{"compound": "tetragonal lanthanum silver oxysulfide", "space_group": "I-4m2, No. 119", "method": "GGA-PBE", "formation energy [eV per atom]": -1.5}
{"compound": "CuPt-ordered Ga2PAs", "measured": "Ga2PAs (alloy, F-43m): band gap 2.0 eV (300 K)", "method": "r2SCAN+D4", "calculated band gap [eV]": 0.7}
{"compound": "tetragonal NbCoNiSi2", "space_group": "I-4m2, No. 119", "method": "PET-OMat-S (machine-learned potential)", "bulk modulus [GPa]": 193}
{"compound": "hexagonal WMoS4", "space_group": "P-6m2, No. 187", "system": "+1.5% equibiaxial strain in (0001)", "method": "optB88-vdW", "hole mass (harmonic mean over directions) [m_e]": 0.616}
{"compound": "orthorhombic AlB2N3", "space_group": "Cmc2_1, No. 36", "system": "at 4 GPa", "method": "GGA-PBE", "mean electron effective mass [electron masses]": 0.88}
{"compound": "Te", "space_group": "P4/mmm", "measured": "Te (hexagonal, P3121): bulk modulus 23.02 GPa", "method": "PBE+D3", "bulk modulus [GPa]": 57}
{"compound": "hexagonal WMoSe4", "space_group": "P-6m2, No. 187", "system": "-1.2% equibiaxial strain in (0001)", "measured": "Mo0.5W0.5Se2 (monolayer, P63/mmc): optical gap 1.57 eV (monolayer, 300 K, photoluminescence)", "method": "HSE06@PBE", "calculated band gap [eV]": 1.4}
{"compound": "Hf2N2S", "space_group": "P63/mmc", "method": "SevenNet-l3i5 (machine-learned potential)", "remark": "without LO-TO splitting", "highest zone-center phonon frequency [cm⁻¹]": 634}
{"compound": "trigonal Hf2S2SeTe", "space_group": "P3m1, No. 156", "system": "-1.2% equibiaxial strain in (0001)", "method": "PBE+D3(BJ)", "lattice constant a [Å]": 3.560, "lattice constant c [Å]": 12.80, "density [g/cm³]": 7.421, "mean distance to the nearest neighbour [Å]": 2.622, "shortest distance from S to its first shell of neighbours [Å]": 2.510, "longest distance from S to its first shell of neighbours [Å]": 2.555}
{"compound": "orthorhombic Ti4VCN4", "space_group": "Immm, No. 71", "system": "-1% equibiaxial strain in (001)", "method": "r2SCAN meta-GGA", "density of states within about 0.2 eV of the Fermi level [states/eV per atom]": 0.439, "energy relative to the unstrained cell [meV/atom]": 3.953, "mean in-plane stress, positive in tension [GPa]": -6.536}
{"compound": "monoclinic Pb3P2O8", "space_group": "C2, No. 5", "method": "HSE06 hybrid DFT", "calculated smallest direct gap [eV]": 5.074}
{"compound": "trigonal GaAlP2", "space_group": "P3m1, No. 156", "system": "+1% [0001] uniaxial strain, lateral dimensions fixed", "method": "PBE+D3(BJ)", "hole mass (harmonic mean over directions) [m_e]": 0.320, "energy relative to the unstrained cell [meV/atom]": 1.106, "uniaxial stress, positive in tension [GPa]": 1.797}
{"compound": "TiGeSiO6", "space_group": "P2", "system": "-2.4% uniaxial strain along [001]", "method": "rigid-ion Morse (force field)", "volume [Å³ per atom]": 16}
{"compound": "hexagonal HfZrN2", "space_group": "P-6m2, No. 187", "system": "[1-100] axis strained uniaxially by +0.8%", "method": "PET-OMat-S (machine-learned potential)", "volume [Å³ per atom]": 12}
{"compound": "SnMoTe4", "space_group": "P-6m2", "method": "HSE06 hybrid DFT", "calculated band gap [eV]": 0.0}
{"compound": "monoclinic Ni4GeSi3", "space_group": "Pm, No. 6", "method": "RPBE", "volume [Å³ per atom]": 13}
{"compound": "monoclinic zirconium chloride", "space_group": "P2/c, No. 13", "system": "[010] axis strained uniaxially by -4.5%", "method": "PBE+D3(BJ)", "energy relative to the unstrained cell [meV/atom]": 3.485, "uniaxial stress, positive in tension [GPa]": -0.885}
{"compound": "tetragonal NiGa4Al", "space_group": "I4/mcm, No. 140", "method": "GGA-PBE", "volume [Å³ per atom]": 16}
{"compound": "tetragonal CdHg3Br8", "space_group": "P-42m, No. 111", "method": "PET-OMAD-S+D3(BJ) (machine-learned potential)", "volume [Å³ per atom]": 30}
{"compound": "cubic LiZnAuSn", "space_group": "F-43m, No. 216", "system": "at 4.5 GPa", "method": "r2SCAN meta-GGA", "density of states within about 0.2 eV of the Fermi level [states/eV per atom]": 0.200, "mean Fermi velocity [10⁵ m/s]": 11.36}
{"compound": "2H-aluminum monophosphide", "system": "[1-100] axis strained uniaxially by -2%", "measured": "unstrained AlP (zincblende, F-43m): density 2.38 g/cm³", "method": "GGA-PBEsol", "lattice constant a [Å]": 3.811, "lattice constant c [Å]": 6.360, "density [g/cm³]": 2.374, "mean distance to the nearest neighbour [Å]": 2.350, "shortest distance from Al to its first shell of neighbours [Å]": 2.350, "longest distance from Al to its first shell of neighbours [Å]": 2.374}
{"compound": "fluorite-type cobalt disilicide", "space_group": "Fm-3m, No. 225", "system": "at 4 GPa", "method": "DFT-LDA", "density of states within about 0.2 eV of the Fermi level [states/eV per atom]": 0.334, "mean Fermi velocity [10⁵ m/s]": 7.565}
{"compound": "triclinic Re3S4Cl", "space_group": "P-1, No. 2", "system": "-3% equibiaxial strain in (001)", "method": "PBE+D3(BJ)", "mean electron effective mass [electron masses]": 2.40}
{"compound": "orthorhombic InGaAsSb", "space_group": "Pmm2, No. 25", "method": "r2SCAN meta-GGA", "volume [Å³ per atom]": 29}
{"compound": "orthorhombic Mn2FeGe", "space_group": "Ama2, No. 40", "system": "[001] axis strained uniaxially by -4.5%", "method": "GGA-PBE", "lattice constant a [Å]": 4.190, "lattice constant b [Å]": 9.095, "lattice constant c [Å]": 4.902, "density [g/cm³]": 8.474, "mean distance to the nearest neighbour [Å]": 2.407, "shortest distance from Mn to its first shell of neighbours [Å]": 2.366}
{"compound": "Lu2CoIn3", "space_group": "P63/mmc", "system": "+2.4% uniaxial strain along [0001]", "method": "MACE-MPA-0 (machine-learned potential)", "energy relative to the unstrained cell [meV/atom]": 4.796, "uniaxial stress, positive in tension [GPa]": 2.955}
{"compound": "rhombohedral strontium titanium trioxide", "space_group": "R3m, No. 160", "measured": "SrTiO3 (cubic perovskite): band gap 3.3 eV (stated as direct at zone centre)", "method": "GGA-PBEsol", "calculated band gap [eV]": 2.0}
{"compound": "trigonal Ge5S4Se6", "space_group": "P-3m1, No. 164", "system": "+3.6% equibiaxial strain in (0001)", "method": "vdW-DF-C09", "density of states within about 0.4 eV of the Fermi level [states/eV per atom]": 0.336, "energy relative to the unstrained cell [meV/atom]": 16.09, "mean in-plane stress, positive in tension [GPa]": 2.944}
{"compound": "monoclinic Cu2ScAlO4", "space_group": "P2/m, No. 10", "method": "GGA-PBE", "volume [Å³ per atom]": 12}
{"compound": "BaCaTi2O6", "space_group": "Amm2", "method": "rigid-ion Morse (force field)", "remark": "doubtful", "volume [Å³ per atom]": 12}
{"compound": "SrBiTe2F", "system": "nanosheet", "method": "GGA-PBEsol", "mean electron effective mass [electron masses]": 0.13}
{"compound": "Sc2BN3", "space_group": "P-3m1", "method": "GGA-PBE", "density [g/cm³]": 4.178, "mean distance to the nearest neighbour [Å]": 2.085, "lattice constant a [Å]": 3.021, "lattice constant c [Å]": 7.178, "mean distance from the B site to its 6 nearest neighbours [Å]": 1.985}